Computed values

PBEsol predicts that ScTi4Mg5 (space group P4/mmm) has a crystallographic density D_x of 3.054 g/cm^3, an average nearest-neighbor distance of 2.942 Å, a lattice parameter a of 2.942 Å, a cell length c of 22.49 Å and an average nearest-neighbor distance at the 12-coordinate Mg site of 3.023 Å.
rVV10 gives Sc2CF2 (space group P-3m1) (remark: doubtful) a hole conductivity effective mass (directional harmonic mean) of 1.079 mₑ.
PBEsol gives TiW3C2N2 (space group P3m1) (in the unit cell of CrW3C2N2) a DOS within ~0.2 eV of E_F of 0.393 states/eV per atom, a spin polarisation in the vicinity of the Fermi level of -1.90 % and a largest atomic spin magnetic moment of 0.189 μ_B.
HSE06 predicts that NaHg2GaO4 (space group I-42m) has a conduction-band effective mass of 0.20 mₑ.
LDA predicts that Cs3RbRhO4 (space group Cm) (+5.4% shear strain between [010] and [100]) has a largest atomic spin magnetic moment of 1.480 μ_B.
LDA gives PtGe3Ni2Si3 (space group Amm2) (at a pressure of 8 GPa) (remark: doubtful) a DOS within ~0.2 eV of E_F of 0.374 states/eV per atom.
HSE06 predicts that PbS (space group Amm2) has a calculated band gap of 0.68 eV. Experimentally, PbS (phase not stated) has a band gap of 0.41 eV (bulk crystal).
GFN1-xTB (tight binding) predicts that ordered Bi2S0.5Te2.5 (space group Cm) has a polycrystalline shear modulus in the Voigt-Reuss-Hill approximation of 23.55 GPa, a Hill Young's modulus E_H of 62.44 GPa and a Poisson's ratio ν_H in the Hill approximation of 0.326.
PET-OMat-S (machine-learned potential) gives BiAsTe3 (space group P2_1/m) (remark: without LO-TO splitting) a highest phonon wavenumber at q = 0 (without LO–TO splitting) of 185 1/cm.
HSE06 gives TiNi4Al5 (space group P4/mmm) (biaxial ε_∥ = -2%, (001) plane) a DOS within ~0.2 eV of E_F of 0.284 states/eV per atom.
r2SCAN predicts that Ca2Ir2Al7Cd (space group P2/m) (in the unit cell of Ba2Ir2Al7Cd) has a DOS within ~0.4 eV of E_F of 0.356 states/eV per atom.
PBEsol gives Mg3InN3 (space group P6_3/mmc) a calculated band gap of 0.15 eV.
r2SCAN gives La2BiAs (space group P4/mmm) (at 1 GPa) a volume of 32.9 Å^3/atom.
rev-vdW-DF2 gives SnC2N2Se2 (space group P-1) (on the lattice of SnC2N2S2) a calculated smallest direct gap of 2.110 eV.
evGW0@r2SCAN gives Al2TeSe (space group P3m1) a calculated band gap of 2.02 eV.
SevenNet-0+D3(BJ) (machine-learned potential) predicts that GaAl2Se3 (space group C2/m) has a polycrystalline shear modulus in the Voigt-Reuss-Hill approximation of 8.94 GPa, a Hill Young's modulus E_H of 23.61 GPa and a Poisson's ratio ν_H in the Hill approximation of 0.320.
r2SCAN gives ordered LaCuAs0.75P0.25 (space group Imm2) (at a pressure of 3 GPa) a volume of 20.5 Å^3/atom.
HSE06 predicts that PbGe3SSe3 (space group Cm) has a calculated band gap of 0.81 eV.
rVV10 predicts that Ag2CoNiAl4 (space group P4mm) has a magnetization M of 0.07 μ_B/atom.
MS-B86bl predicts that Gd2AgZn (space group P4/mmm) (biaxial ε_∥ = +1%, (001) plane) has a magnetization M of 3.74 μ_B/atom.
PBEsol gives Mg3CdBeSeTe4 (space group Cm) a volume of 29.5 Å^3/atom.
r2SCAN gives Mg2Ti4CN (space group P-3m1) (-1% uniaxial strain along [0001]) a volume of 14.9 Å^3/atom.
r2SCAN gives fergusonite LuNbO4 (space group C2/c) a volume of 11.9 Å^3/atom.
r2SCAN+D3(BJ) predicts that YClAt2 (space group R3m) (in the unit cell of LaClAt2) has a hole conductivity effective mass (directional harmonic mean) of 0.564 mₑ.
MACE-MPA-0 (machine-learned potential) gives Pt3IrGe4 (space group C2/m) a bulk modulus B of 139 GPa.
rev-vdW-DF2 predicts that VMo2TaSe8 (space group P3m1) has a DOS within ~0.4 eV of E_F of 0.327 states/eV per atom, a spin polarisation in the vicinity of the Fermi level of -9.53 % and a largest atomic spin magnetic moment of 0.858 μ_B.
PBEsol predicts that InGa2Sb3N6 (space group Amm2) (in the unit cell of InGa2Al3N6) has a calculated band gap of 0.00 eV.
PBEsol gives PdP2 (space group Pa-3) (in the unit cell of NiP2) a Poisson's ratio ν_H in the Hill approximation of 0.343, an aggregate compressional wave velocity V_P of 8.280 km s⁻¹, a polycrystalline transverse sound velocity of 4.049 km s⁻¹ and an elastic Debye temperature θ_D of 574.4 K.
PBEsol gives CoZn2Ge (space group P6_3/mmc) a DOS within ~0.2 eV of E_F of 0.271 states/eV per atom.
HSE06 predicts that body-centered cubic Nb (biaxial ε_∥ = -0.8%, (110) plane) has a DOS within ~0.2 eV of E_F of 1.246 states/eV per atom, a Fermi-surface average of v_F of 6.729 10⁵ m/s, a strain-induced change in total energy of 0.507 meV per atom and an average in-plane stress (tensile positive) of -0.929 GPa.
r2SCAN predicts that Sc6SiTe4S (space group C2/m) has a volume of 23.6 Å^3/atom.
LDA+U gives γ-CuI a volume of 25.9 Å^3/atom. As measured, it has a volume of 27.74 Å³/atom (diffraction).